r²SCAN predicts that FePt12In3 (space group P4/mmm) has a density of states within about 0.4 eV of the Fermi energy of 0.626 states/eV per atom, a degree of spin polarisation around EF of 3.05 % and a maximum site-projected spin moment of 3.635 μ_B.

r²SCAN gives the Ag2 Ga1 Zn8(001) surface (space group #12) (12.7 Å film) a vacuum work function of 4.33 eV.

PET-OMat-S (machine-learned potential) gives a neutral missing La atom (V_La) (site 2 of 3) in La3 Lu1 O9 Y2 (space group #156) (30-atom cell, from the pure elements) a defect formation energy of 10.83 eV.

HSE predicts that Se substituting for Cl (Se_Cl) in Ag1 Br2 Cl1 Cs1 (space group #139) (1 in 6) (remark: doubtful: the moment doesn't fit the electron count, so bands are partly filled on this k-mesh) has a theoretical maximum gap around the Fermi energy of 2.134 eV, a theoretical energy gap between occupied and unoccupied states of 0.000 eV, a total spin moment ms of the cell of 2.5 μ_B and a maximum site-projected spin moment of 0.571 μ_B.

HSE predicts that the (110) surface of Hf4C3N (space group P4/mmm) (9.2 Å film) has a vacuum work function of 3.37 eV.

vdW-DF-cx gives the Ba2 Bi2 S5(110) surface (space group #12) (9.7 Å film) a conduction band minimum below the vacuum level of 2.58 eV.

GGA-PBEsol predicts that the In2 Pd1 Sn4 Sr2(101) surface (space group #139) (22.7 Å film) has a surface energy γ of 0.59 J m⁻².

HISS gives the As2 Cu1 Mg2 O8(001) surface (space group #2) (6.2 Å film) a maximum site-projected spin moment of 0.790 μ_B.

HSE gives magnesium telluride (space group #225) (remark: doubtful) a directional harmonic mean hole mass ⟨1/mh*⟩⁻¹ of 0.420 m_e.

r²SCAN predicts that the Ir2 Zr1(001) surface (space group #141) (12.3 Å film) has a surface energy γ of 2.56 J m⁻².

LDA predicts that the (100) surface of PdCuAsO (space group P4/nmm) (7.8 Å film) (remark: doubtful: it includes the strain energy of another functional's geometry) has a surface energy γ of 0.98 J m⁻².

MACE-MPA-0 (machine-learned potential) gives Mo substituting for Cu (Mo_Cu) in L1₁-ordered PtCu (1 in 16) a substitution energy of 0.49 eV.

HSE predicts that a (100) film of Nb2Au (about 8 Å thick, with Zr for the outermost Nb) (remark: doubtful: the average over energy may be far from the value at the Fermi level itself, and can even change the other way) has a density of states within about 0.2 eV of the Fermi energy of 0.749 states/eV per atom.

PET-MAD-S 1.6 (machine-learned potential) predicts that the (100) surface of Ti5Ge (space group Cmmm) (3.9 Å film) has a surface energy γ of 1.84 J m⁻².

r²SCAN gives Mn1 Pd3 (space group #194) a density of states within about 0.4 eV of the Fermi energy of 0.726 states/eV per atom, a degree of spin polarisation around EF of -23.95 % and a maximum site-projected spin moment of 4.287 μ_B. When Mn1 Pd3 (I4/mmm) is measured, the ordered moment is 4 μB (for Mn, give or take 0.2, by neutron diffraction, on a polycrystal).

vdW-DF2 gives CoNiCuAl2 (space group P3m1) a ΔEf of -0.30 eV/atom.

PET-OMat-S (machine-learned potential) predicts that the (101) surface of Cr2Mn3Al (space group P4/mmm) (10.6 Å film) has a surface energy γ of 2.83 J m⁻².

r²SCAN gives the Al3 Co1 Cu2 Hf2 Zr1(010) surface (space group #38) (16.7 Å film) a surface energy γ of 2.15 J m⁻².

vdW-DF2 gives a neutral interstitial H atom (H_i) in Ba1 Ge2 Pd1 Rh1 (space group #119) (25-atom cell) a density of states within about 0.4 eV of the Fermi energy of 0.577 states/eV per atom.

r²SCAN gives the (110) surface of CrCo5Ga4 (space group P4/mmm) (8.0 Å film) a magnetic moment of 0.66 μB/atom.

GGA-PBEsol predicts that CaIrGaAl (space group C2/m) has a lowest optical-branch frequency at the BZ center (negative for an imaginary mode) of 85.91 cm^-1.

r2SCAN+SOC gives ScPt9Sn2 (space group P4/mmm) a density of states within about 0.4 eV of the Fermi energy of 0.433 states/eV per atom.

HISS+SOC gives the Ba1 Ca1 Si1(100) surface (space group #62) (16.9 Å film) a theoretical band-gap energy of 0.21 eV.

r2SCAN+SOC gives the Ag4 O5 Te1(001) surface (space group #87) (5.9 Å film) an ionisation energy of 5.10 eV.

PET-MAD-S 1.6 (machine-learned potential) predicts that the Cu1 Ir2 Mg3(100) surface (space group #65) (8.6 Å film) has a surface energy γ of 1.63 J m⁻².

HSEsol gives a neutral Sn vacancy in Nb4SnC2S (space group P-6m2) (32-atom cell) a density of states within about 0.4 eV of the Fermi energy of 0.356 states/eV per atom.

GGA-PBEsol predicts that Pb3 S1 Te2 (space group #12) has a volume per atom of 30.6 Å³ per atom.

PET-OMat-S (machine-learned potential) predicts that Co6 Ni1 Pd2 (space group #12) has a compression modulus of 163 GPa.

GGA-PBEsol predicts that Ba1 S2 Se2 Sr5 Te2 (space group #6) has a compression modulus of 43 GPa.

GGA-PBEsol predicts that a neutral missing Co atom (V_Co) (site 3 of 3) in Co3 Fe1 Si4 Y2 (space group #115) (40-atom cell) has a density of states within about 0.4 eV of the Fermi energy of 0.611 states/eV per atom.

r²SCAN predicts that the O6 Po1 Pt1 Sr1(11-20) surface (space group #149) (10.8 Å film) (remark: doubtful: the cell isn't fully relaxed) has a surface energy γ of 1.37 J m⁻².

GGA-PBEsol predicts that Fe substituting for Ni (4-fold site) in Ca2RhNi3Sb4 (space group C222) (1 in 9) has a density of states within about 0.4 eV of the Fermi energy of 0.588 states/eV per atom, a degree of spin polarisation around EF of -1.03 %, a total spin moment ms of the cell of 2.326 μ_B and a maximum site-projected spin moment of 2.115 μ_B.